Computed values

* Ca1 La2 O6 Ru1 (R-3, rhombohedral), Ga replacing Ru (Ga_Ru), 1 in 4: DFT (PBE) calculated largest spacing between adjacent energy levels near the Fermi level 1.780 eV, calculated HOMO-LUMO gap 0.000 eV
* Al1 As2 Ga1 In2 P2 (P1, triclinic), Pb replacing In (Pb_In) (site 1 of 4), 1 in 8: DFT (PBE) calculated largest spacing between adjacent energy levels near the Fermi level 0.378 eV, calculated HOMO-LUMO gap 0.000 eV
* ordered GaSe0.875S0.125 (P3m1, trigonal), neutral Se self-interstitial (Se_i), 48-atom cell: DFT (LDA) calculated largest spacing between adjacent energy levels near the Fermi level 0.666 eV, calculated HOMO-LUMO gap 0.666 eV
* C1 Cl2 N2 Sr2 (C2/m, monoclinic): DFT (PBE) calculated largest spacing between adjacent energy levels near the Fermi level 4.393 eV, calculated HOMO-LUMO gap 4.393 eV
* Cd3 Mg1 S2 Se2 (Cmm2, orthorhombic): SCAN calculated largest spacing between adjacent energy levels near the Fermi level 1.648 eV, calculated HOMO-LUMO gap 1.648 eV
* ordered Mg0.25Zn0.75O (P-43m, cubic): DFT (PBE) calculated largest spacing between adjacent energy levels near the Fermi level 1.272 eV, calculated HOMO-LUMO gap 1.272 eV [experimental value: Mg0.25Zn0.75O (alloy, P63mc): band gap 3.83 eV (film, optical absorption)]
* ordered Hf0.5Zr0.5O2 (P-4m2, tetragonal): HSE06@PBE calculated largest spacing between adjacent energy levels near the Fermi level 6.273 eV, calculated HOMO-LUMO gap 6.273 eV
* Mg6 O7 Zn1 (R-3m, rhombohedral): mBJ calculated largest spacing between adjacent energy levels near the Fermi level 5.387 eV, calculated HOMO-LUMO gap 5.387 eV
* In4SnS8 (stannum indium sulfide) (R3m, rhombohedral): PBE0 calculated largest spacing between adjacent energy levels near the Fermi level 2.053 eV, calculated HOMO-LUMO gap 2.053 eV [experimental value: In4SnS8 (cubic, Fd-3m): optical gap 2.08 eV (powder, 298 K, diffuse reflectance Tauc plot)]
* Se4 Tl3 V1 (I-43m, cubic): DFT (r2SCAN) calculated largest spacing between adjacent energy levels near the Fermi level 1.817 eV, calculated HOMO-LUMO gap 1.817 eV
* C1 Ca1 F1 K1 O3 (P-6m2, hexagonal), neutral Ca vacancy (V_Ca), 28-atom cell: PW91 calculated largest spacing between adjacent energy levels near the Fermi level 5.211 eV, calculated HOMO-LUMO gap 0.238 eV
* ordered Hf0.5Ti0.5O2 (I-4m2, tetragonal): hybrid DFT (HSE06) calculated largest spacing between adjacent energy levels near the Fermi level 3.791 eV, calculated HOMO-LUMO gap 3.791 eV [experimental value: Hf0.5Ti0.5O2 (orthorhombic, Pbcn): optical gap 3.42 eV (film, annealed, indirect allowed transition, XPS Hf:Ti 0.38:0.62, optical absorption)]
* Ba2HfZrO6 (P4/mmm): DFT (PBE) calculated largest spacing between adjacent energy levels near the Fermi level 3.295 eV, calculated HOMO-LUMO gap 3.295 eV
* ordered In0.2Al0.8P (Cm, monoclinic), neutral Al self-interstitial (Al_i), 30-atom cell: hybrid DFT (HSE06) (remark: doubtful) calculated largest spacing between adjacent energy levels near the Fermi level 0.927 eV, total magnetic moment per cell 0.500 μB, highest spin magnetic moment among all atomic sites 0.023 μB
* Si2N2O (Cmc21), Se substituting for N, 1 in 12: HSE06@PBE calculated largest spacing between adjacent energy levels near the Fermi level 2.857 eV, calculated HOMO-LUMO gap 1.882 eV, total magnetic moment per cell 1 μB, highest spin magnetic moment among all atomic sites 0.240 μB
* Mg2SiGeO6 (Cm), neutral O vacancy (site 6 of 6), 30-atom cell: DFT (PBE) calculated largest spacing between adjacent energy levels near the Fermi level 2.183 eV, calculated HOMO-LUMO gap 2.183 eV
* ordered Mg0.5Zn0.5O (Cm, monoclinic), Li replacing Mg (Li_Mg), under -2% of biaxial strain in the (10-10) plane, 25% Li: revPBE+D3(BJ) (remark: doubtful: the moment doesn't fit the electron count, so bands are partly filled on this k-mesh) calculated largest spacing between adjacent energy levels near the Fermi level 2.264 eV, calculated HOMO-LUMO gap 0.000 eV [experimental value: Mg0.5Zn0.5O (alloy): band gap 4.5 eV (film, metastable solid solution)]
* Ni3 O4 Zn1 (R-3m, rhombohedral), neutral Zn vacancy (V_Zn), 32-atom cell: DFT (PBEsol) (remark: doubtful: the moment doesn't fit the electron count, so bands are partly filled on this k-mesh) calculated largest spacing between adjacent energy levels near the Fermi level 0.320 eV, calculated HOMO-LUMO gap 0.000 eV
* ordered Ge2.5Si0.5N4 (F-43m, cubic): HSE06+D3(BJ) calculated largest spacing between adjacent energy levels near the Fermi level 3.256 eV, calculated HOMO-LUMO gap 3.256 eV
* Ga2 In1 N3 (Cmc2_1, orthorhombic), Al replacing In (Al_In), 1 in 4: revPBE+D3(BJ) calculated largest spacing between adjacent energy levels near the Fermi level 1.331 eV, calculated HOMO-LUMO gap 1.331 eV
* Ca1 F4 Pb1 (R-3m, rhombohedral), In replacing Pb (In_Pb), under -1% of biaxial strain in the (0001) plane ({111} on the underlying cubic axes), 1 in 4: PBE0@PBE calculated largest spacing between adjacent energy levels near the Fermi level 3.022 eV, calculated HOMO-LUMO gap 1.969 eV, total magnetic moment per cell 0.998 μB, highest spin magnetic moment among all atomic sites 0.336 μB
* Cd2Mn3O8 (P63mc): PBE+U calculated largest spacing between adjacent energy levels near the Fermi level 0.803 eV, calculated HOMO-LUMO gap 0.803 eV
* ordered GaTe0.75Se0.25 (P3m1, trigonal), neutral Ga on the Te site (Ga_Te) (site 2 of 3), 32-atom cell: r2SCAN+D3(BJ) (remark: doubtful: the moment doesn't fit the electron count, so bands are partly filled on this k-mesh) calculated largest spacing between adjacent energy levels near the Fermi level 0.216 eV, calculated HOMO-LUMO gap 0.000 eV
* 2H-tungsten(IV) selenide: HSE06@PBE calculated largest spacing between adjacent energy levels near the Fermi level 1.428 eV, calculated HOMO-LUMO gap 1.428 eV [experimental value: band gap 1.2 eV (2H)]